First-principles data

When stishovite (SiO2) (P42/mnm) is calculated with LDA, the volume per atom is 7.6 Å³/atom. When it is measured, the volume is 7.79 Å³/atom (diffraction).
When CdNiCr3O8 (R-3m) is calculated with PBE+U, the volume per atom is 12.8 Å³/atom.
When MnPd2 (Pnma) (uniaxially strained by +1% along [001]) is calculated with CHGNet 0.3.0 (machine-learned potential) (remark: doubtful: it relaxed to a cell whose proportions differ from the given one's by over 8%), the volume per atom is 15.2 Å³/atom.
When Pt4SiGe3 (Pm) (+1% biaxial strain in the (001) plane) is calculated with PBEsol, the volume per atom is 16.0 Å³/atom.
We ran PBE on fcc Sb and found that its volume per atom is 27.4 Å³/atom. Experimentally, Sb (Fm-3m) has a volume of 24.49 Å³/atom (diffraction).
We ran GFN1-xTB (tight binding) on zincblende InP (F-43m) (-4.5% equibiaxial strain in (001)) and found that its volume per atom is 25.7 Å³/atom. Experiment gives unstrained InP (F-43m) a volume of 25.27 Å³/atom (diffraction).
We ran GFN1-xTB (tight binding) on Co3Ni2Si10 (Immm) and found that its volume per atom is 14.1 Å³/atom.
When Pb2C (Imm2) (at p = 4 GPa) is calculated with LAK, the volume per atom is 25.0 Å³/atom.
When SrPbTiSnO6 (Pmm2) is calculated with LDA, the volume per atom is 12.5 Å³/atom.
When ordered Sn0.5Ge0.125Si0.375 (Pm) (uniaxially strained by -2% along [010]) is calculated with PBE, the volume per atom is 28.1 Å³/atom.
We ran PBEsol on ordered In0.5Ga0.5As (P3m1) and found that its volume per atom is 25.4 Å³/atom.
When LaAsO4 (I4_1/amd) (at p = 16 GPa) is calculated with PET-OMat-S+D3(BJ) (machine-learned potential), the volume per atom is 13.5 Å³/atom.
When ordered Ga0.5Al0.5N (Cm) is calculated with PET-OMAD-S (machine-learned potential), the volume per atom is 10.9 Å³/atom.
We ran MACE-MPA-0+D3(BJ) (machine-learned potential) on Na3GaO3 (C2/m) and found that its volume per atom is 13.5 Å³/atom.
We ran MACE-MPA-0 (machine-learned potential) on ordered Ge0.5Sn0.5Ta2C2 (P3m1) and found that its volume per atom is 15.6 Å³/atom.
When FeInO3 (R32) is calculated with MACE-MPA-0 (machine-learned potential), the volume per atom is 11.9 Å³/atom. In experiments on FeInO3 (P63/mmc), the volume is 11.67 Å³/atom (296 K, diffraction).
We ran r²SCAN on ordered Al0.25Ga0.75P (P-43m) (-1.2% equibiaxial strain in (001)) and found that its volume per atom is 20.3 Å³/atom.
We ran MACE-MPA-0 (machine-learned potential) on InAl2As3 (P3m1) and found that its volume per atom is 25.2 Å³/atom.
When BiVO4 (P4/nbm) is calculated with MACE-MPA-0 (machine-learned potential), the volume per atom is 13.0 Å³/atom. As measured, BiVO4 (Pbcn) has a volume of 13.51 Å³/atom (diffraction).
We ran PBEsol on Zn4S3O (P3m1) (+2% equibiaxial strain in (0001)) and found that its volume per atom is 17.7 Å³/atom.
We ran r²SCAN on Ca2Co2O5 (Pbam) and found that its volume per atom is 11.1 Å³/atom. Measurements on Ca2Co2O5 (Pbcm) find a volume of 12.01 Å³/atom (300 K, diffraction).
When Cd4SbB3O10 (Cm) (-3% equibiaxial strain in (010)) is calculated with MACE-MPA-0 (machine-learned potential), the volume per atom is 12.3 Å³/atom.
We ran r²SCAN on NbW2CN2 (P3m1) (at p = 2 GPa) and found that its volume per atom is 12.5 Å³/atom.
When LuHf2Zr (Pmm2) is calculated with SevenNet-0 (machine-learned potential), the volume per atom is 24.0 Å³/atom.
When ScCu2InO4 (P-3m1) (-1% biaxial strain in the (0001) plane) is calculated with PBE, the volume per atom is 13.6 Å³/atom.
We ran PBEsol on SrAg2As2 (P4/nmm) and found that its volume per atom is 21.5 Å³/atom.
We ran PBE on CaAl2ZrO6 (P4/mmm) and found that its volume per atom is 10.0 Å³/atom.
We ran PBEsol on AgNiPdSn (P3m1) and found that its volume per atom is 16.4 Å³/atom.
When SnNiTe2 (R-3m) is calculated with PET-OMat-S (machine-learned potential), the volume per atom is 24.3 Å³/atom.
When MnFeCo6 (P4/mmm) is calculated with SevenNet-0 (machine-learned potential), the volume per atom is 10.9 Å³/atom.
When InPbS (R-3m) is calculated with rev-vdW-DF2, the volume per atom is 29.1 Å³/atom.
When RuPtS4 (Cmmm) is calculated with PBEsol, the volume per atom is 17.5 Å³/atom.